Simulation summary

When tetragonal Ba2TiSnO6 in P4/mmm ((110)-plane biaxial strain: +2%) is calculated with r²SCAN, the a-axis lattice constant is 5.765 Å, the c-axis lattice parameter is 4.160 Å, the theoretical density is 6.454 g/cc, the average nearest-neighbour interatomic distance is 2.188 Å, the minimum first-shell coordination distance d_min of Ti is 1.951 Å and the longest Ti–X distance (X = first-shell neighbor) is 2.080 Å.
When hexagonal Ti3B2Si in P63/mmc is calculated with GGA-PBE, the a-axis lattice constant is 3.148 Å, the c-axis lattice parameter is 18.41 Å, the theoretical density is 4.063 g/cc, the average nearest-neighbour interatomic distance is 2.299 Å, the minimum first-shell coordination distance d_min of Si is 2.704 Å and the longest Si–X distance (X = first-shell neighbor) is 2.704 Å.
When monoclinic zirconia in P21/c (uniaxially strained by -1.5% along [010]) is calculated with GGA-PBEsol, the a-axis lattice constant is 5.163 Å, the unit cell dimension b is 5.133 Å, the c-axis lattice parameter is 5.340 Å, the theoretical density is 5.871 g/cc, the average nearest-neighbour interatomic distance is 2.072 Å and the minimum first-shell coordination distance d_min of Zr is 2.037 Å. Experiment gives ZrO2 (P21/c) a = 5.147, b = 5.205, c = 5.319 Å (powder XRD, on the paper's own axes). Experiment gives unstrained ZrO2 (baddeleyite, P21/c) a density of 5.7 g/cm³ (specific gravity).
We ran GGA-PBE on scheelite-type yttrium chromate(V) ((001)-plane biaxial strain: +2%) and found that its a-axis lattice constant is 5.140 Å, its c-axis lattice parameter is 11.13 Å, its theoretical density is 4.629 g/cc, its average nearest-neighbour interatomic distance is 1.840 Å, its minimum first-shell coordination distance d_min of Y is 2.401 Å and its longest Y–X distance (X = first-shell neighbor) is 2.402 Å. When unstrained YCrO4 (I41/a) is measured, a = 5, c = 11.259 Å (synchrotron powder XRD).
We ran GGA-PBEsol on tetragonal ordered PbZr0.5Ti0.5O3 in P4mm ((001)-plane biaxial strain: +0.8%) and found that its a-axis lattice constant is 4.022 Å, its c-axis lattice parameter is 8.331 Å, its theoretical density is 8.003 g/cc, its average nearest-neighbour interatomic distance is 2.070 Å, its minimum first-shell coordination distance d_min of Pb is 2.501 Å and its longest Pb–X distance (X = first-shell neighbor) is 2.544 Å.
We ran GGA-PBE on trigonal ordered Hg0.5Zn0.5O in P3m1 (pressurized to 10 GPa) and found that its a-axis lattice constant is 3.261 Å, its c-axis lattice parameter is 11.94 Å, its theoretical density is 9.004 g/cc, its average nearest-neighbour interatomic distance is 2.009 Å and its average distance from the Hg site to its 4 nearest neighbors is 2.230 Å.
When SiGe in Cm (-2% biaxial strain in the (010) plane) is calculated with GGA-PBEsol, the a-axis lattice constant is 20.00 Å, the unit cell dimension b is 3.976 Å, the c-axis lattice parameter is 6.667 Å, the theoretical density is 4.014 g/cc, the average nearest-neighbour interatomic distance is 2.365 Å and the minimum first-shell coordination distance d_min of Si is 2.333 Å.
We ran GGA-PBE on cubic NiSi2 (nickel disilicide) in Fm-3m and found that its a-axis lattice constant is 5.451 Å, its theoretical density is 4.712 g/cc, its average nearest-neighbour interatomic distance is 2.360 Å, its minimum first-shell coordination distance d_min of Si is 2.360 Å and its longest Si–X distance (X = first-shell neighbor) is 2.360 Å. As measured, NiSi2 (Fm-3m) has a = 5.406 Å (cubic Fm-3m, diffraction) and a density of 4.83 g/cm³.
When anatase-type tin dioxide in I41/amd ((001)-plane biaxial strain: +1.2%) is calculated with GGA-PBEsol, the a-axis lattice constant is 4.063 Å, the c-axis lattice parameter is 10.13 Å, the theoretical density is 5.986 g/cc, the average nearest-neighbour interatomic distance is 2.070 Å, the minimum first-shell coordination distance d_min of O is 2.070 Å and the longest O–X distance (X = first-shell neighbor) is 2.083 Å. When unstrained SnO2 (P42/mnm) is measured, the density is 6.99 g/cm³.
When monoclinic ordered Ge1.5Si1.5N4 in C2 ((001)-plane biaxial strain: +3%) is calculated with GGA-PBEsol, the a-axis lattice constant is 9.646 Å, the unit cell dimension b is 6.837 Å, the c-axis lattice parameter is 6.622 Å, the theoretical density is 4.523 g/cc, the average nearest-neighbour interatomic distance is 1.782 Å and the minimum first-shell coordination distance d_min of Si is 1.736 Å.
We ran GGA-PBE on monoclinic GeSi2O6 in C2 and found that its a-axis lattice constant is 8.802 Å, its unit cell dimension b is 5.000 Å, its c-axis lattice parameter is 5.586 Å, its theoretical density is 3.037 g/cc, its average nearest-neighbour interatomic distance is 1.656 Å and its conventional-cell β is 90.67 °.
We ran GGA-PBEsol on orthorhombic RuCoIrPtSi8 in Pmm2 ((001)-plane biaxial strain: -2.4%) and found that its a-axis lattice constant is 3.762 Å, its unit cell dimension b is 5.789 Å, its c-axis lattice parameter is 7.943 Å, its theoretical density is 7.410 g/cc, its average nearest-neighbour interatomic distance is 2.353 Å and its minimum first-shell coordination distance d_min of Pt is 2.462 Å.
When rhombohedral ordered Ga0.5Al0.5P in R3m ((11-20)-plane biaxial strain: -2.25%) is calculated with GGA-PBEsol, the a-axis lattice constant is 3.808 Å, the c-axis lattice parameter is 18.47 Å, the theoretical density is 3.346 g/cc, the average nearest-neighbour interatomic distance is 2.328 Å, the minimum first-shell coordination distance d_min of Ga is 2.328 Å and the longest Ga–X distance (X = first-shell neighbor) is 2.351 Å.
We ran GGA-PBEsol on hexagonal Ta3Al3C5 in P63/mmc (uniaxially strained by -0.5% along [1-100]) and found that its a-axis lattice constant is 3.231 Å, its c-axis lattice parameter is 26.71 Å, its theoretical density is 9.379 g/cc, its average nearest-neighbour interatomic distance is 2.077 Å, its minimum first-shell coordination distance d_min of Al is 1.868 Å and its longest Al–X distance (X = first-shell neighbor) is 2.039 Å.
When orthorhombic Ag5CuSn2 in Pmm2 (uniaxially strained by -3% along [100]) is calculated with GGA-PBEsol, the a-axis lattice constant is 4.571 Å, the unit cell dimension b is 5.845 Å, the c-axis lattice parameter is 5.212 Å, the theoretical density is 10.02 g/cc, the average nearest-neighbour interatomic distance is 2.837 Å and the minimum first-shell coordination distance d_min of Cu is 2.822 Å.
We ran PBE+D3(BJ) on tetragonal CdTeMoO6 in P-421m ((001)-plane biaxial strain: +1%) and found that its a-axis lattice constant is 5.351 Å, its c-axis lattice parameter is 9.018 Å, its theoretical density is 5.556 g/cc, its average nearest-neighbour interatomic distance is 1.876 Å, its minimum first-shell coordination distance d_min of Mo is 1.723 Å and its longest Mo–X distance (X = first-shell neighbor) is 1.873 Å. Measurements on unstrained CdTeMoO6 (tetragonal, P-421m) find a = 5.284 Å and a density of 5.59 g/cm³ (directly measured density).